Q: What does r2SCAN give for MoS2: monolayer MoS2 with 1 Mo and 2 S removed, structure 1920d6?
A: The E_rel (start = 0) is -0.25 eV.

Task: estimate the PBE result for rock salt HgTe [Fm-3m].
Answer: formation energy per atom 0.0 eV atom⁻¹
Experiment gives HgTe (F-43m) a formation enthalpy of -33.89 kJ/mol.

Task: estimate the VASP (PBEsol with hybrid band edges) result for lithium-doped CuI with a dopant concentration of 10^16.5 cm⁻³, grown at 240 °C and anion share 0.81.
Answer: log₁₀ of the valence-band hole concentration in cm⁻³ 18.88, acceptor ionization energy 0.150 eV, log10 of the number of compensating elementary charges per cm³ 16.91, log₁₀ of the solubility C_sol in cm⁻³ 21.25 and supersaturation in energy terms -0.484 eV

Q: What does a learned potential, on a structure that the potential relaxed and DFT didn't give for Li2Y2Cu2P3 [P-3m1]?
A: The volume after relaxation with a machine-learning interatomic potential instead of DFT is 16.35 Å³ per atom, the MLIP formation energy (MLIP-relaxed structure, no DFT relaxation) is -1.070 eV atom⁻¹ and the energy relative to competing phases from a machine-learning potential, on a geometry optimized with the potential but not with DFT is 27 meV atom⁻¹.

Q: What does r2SCAN+rVV10 give for tetragonal Mo₄ZnB₄ [P-4m2]?
A: The calculated band gap is 0.0 eV.

Q: What does PBE0 give for tetragonal LiBiZrF₈ [I-4]?
A: The net magnetic moment μ is 0.0 μ_B/atom.

Task: estimate the G0W0@r2SCAN result for InOCl [Pmmn].
Answer: calculated G₀W₀ gap 4.55 eV

Task: estimate the a hybrid's calculation of manganese's light (HSE06 ΔSCF on r2SCAN+U's structure, scaled to measurement) result for cubic Ba₂ZnWO₆ [Fm-3m].
Answer: luminescence energy of divalent manganese 1.70 eV

Task: estimate the VASP (HSE06, coarse mesh) result for Ga3InAs4 at +1.5% strain.
Answer: radiative coefficient B 1.10 10⁻¹⁰ cm³/s, log10 of the direct electron Auger coefficient Cn -30.09 cm⁶/s, log10 of the direct hhe Auger coefficient -27.98 cm⁶/s and energy of the lowest X or L valley above the Γ valley 0.586 eV

Task: estimate the r2SCAN result for BaSnI [R-3m].
Answer: mean atomic volume 44 Å³ per atom

Task: estimate the r2SCAN+rVV10 result for cubic PtBe₅ [F-43m].
Answer: calculated band gap 0.1 eV

Task: estimate the HSE06 result for tetragonal KAlTe₂ [I4/mcm].
Answer: calculated minimum direct band gap 2.54 eV

Task: estimate the r2SCAN+rVV10 result for the (131) face of monoclinic Li₃InCl₆ [C2/m].
Answer: surface energy per unit area 0.3 J m⁻²

Q: What does r2SCAN give for LuFe2SiC [Cmcm] (no spin)?
A: The ρ_calc is 8.72 g/cm^3, the cohesive energy Ec is 5.57 eV atom⁻¹ and the density of states at the Fermi level is 0.63 per eV per atom.

Task: estimate the HSE06 defect energies in mass action result for WSe2, doped with 10^17.4 cm⁻³ Nb, grown at 650 °C with anion share 0.3.
Answer: log₁₀ of the valence-band hole concentration in cm⁻³ 16.98 and supersaturation in energy terms -1.23 eV

Q: What does HSE (33% exact exchange) defect energies in mass action give for P/S co-doped ZnTe (P: 10^18.9 cm⁻³, S: 10^17.5 cm⁻³, growth temperature: 900 °C, anion share: 0.5)?
A: The log₁₀ of the valence-band hole concentration in cm⁻³ is 18.90, the log10 of the number of compensating elementary charges per cm³ is 14.93 and the supersaturation in energy terms is -0.0783 eV.

Q: What does VASP (PBEsol) give for 4H-SiC, doped with 10^17 cm⁻³ Sc, grown at 1700 °C with anion share 1?
A: The log₁₀ of the valence-band hole concentration in cm⁻³ is 15.83, the acceptor ionization energy is 0.286 eV and the supersaturation in energy terms is 0.424 eV.

Q: What does r2SCAN give for tetragonal Cs₂Th(AsO₄)₂ [I4₁/amd]?
A: The ρ_calc is 5.12 g/cm^3, the decomposition energy ΔEd (compound minus competing phases) is -22 meV atom⁻¹ and the cohesive energy Ec is 5.05 eV atom⁻¹.

Task: estimate the VASP (PBEsol with hybrid band edges) result for niobium-doped WS₂ with a dopant concentration of 10^20 cm⁻³, grown at 900 °C and anion share 0.4 (remark: in holes, at the solubility limit).
Answer: log10 doping limit (cm⁻³) 19.43

Q: What does HSE06 give for LiNbO3-type PbZnO₃?
A: The calculated minimum direct band gap is 1.20 eV.

Q: What does PET-OMat, by classical dynamics give for alpha-CdUO₄ (element: O, temperature: 1200, vacancies: 2)?
A: The log10 partial ionic conductivity of oxygen at 1200 K with 2% of O sites unoccupied (MD with a universal ML force field, value or upper bound) is 0.30 S/cm and the activation energy for O diffusion with 2% O vacancies from MD with a universal potential is 0.64 eV.

Q: What does r2SCAN give for trigonal Ag₁₁Sb [P-3m1]?
A: The ρ_calc is 10.07 g/cm^3, the cohesive energy Ec is 2.81 eV atom⁻¹ and the density of states at the Fermi level is 0.29 per eV per atom.

Q: What does r2SCAN give for Zr3Tl2C2 [R-3m]?
A: The mean atomic volume is 18 Å³ per atom.

Q: What does VASP (PBEsol) give for beryllium-doped GaAs with a dopant concentration of 10^18.85 cm⁻³, grown at 900 °C with anion share 0.54 and a hydrogen partial pressure of 10^0 bar (remark: in holes, at the solubility limit)?
A: The log10 doping limit (cm⁻³) is 20.80.

Task: estimate the HSE (32% exact exchange) result for Al₄₂Ga₆N₄₈:Sn at a strain of −1%.
Answer: excess energy over the unstrained binary constituents 18 meV per cation

Q: What does r2SCAN give for rhombohedral Bi₂ThO₅ [R-3m]?
A: The net magnetic moment μ is 0.0 μ_B/atom.

Q: What does r2SCAN+U give for TlMnSbO6 [P312]?
A: The mean atomic volume is 12 Å³ per atom.

Task: estimate the r2SCAN result for Ni2RhPt2 [P4mm].
Answer: mean atomic volume 13 Å³ per atom

Task: estimate the r2SCAN result for rhombohedral Na₃Er₂Cl₉ [R32].
Answer: ρ_calc 3.14 g/cm^3 and decomposition energy ΔEd (compound minus competing phases) 11 meV atom⁻¹

Task: estimate the r2SCAN result for triclinic MgSiO₃ [P-1].
Answer: ρ_calc 3.07 g/cm^3 and cohesive energy Ec 6.01 eV atom⁻¹
As measured, MgSiO3 (enstatite, orthorhombic, Pbca) has a density of 3.21 g/cm³.

Task: estimate the r2SCAN+rVV10 result for the (001) face of tetragonal KMgP [P4/nmm].
Answer: valence band maximum below the vacuum level 2.1 eV

Task: estimate the r2SCAN result for monoclinic NaScMo₂O₈ [C2/c].
Answer: formation energy per atom -2.5 eV atom⁻¹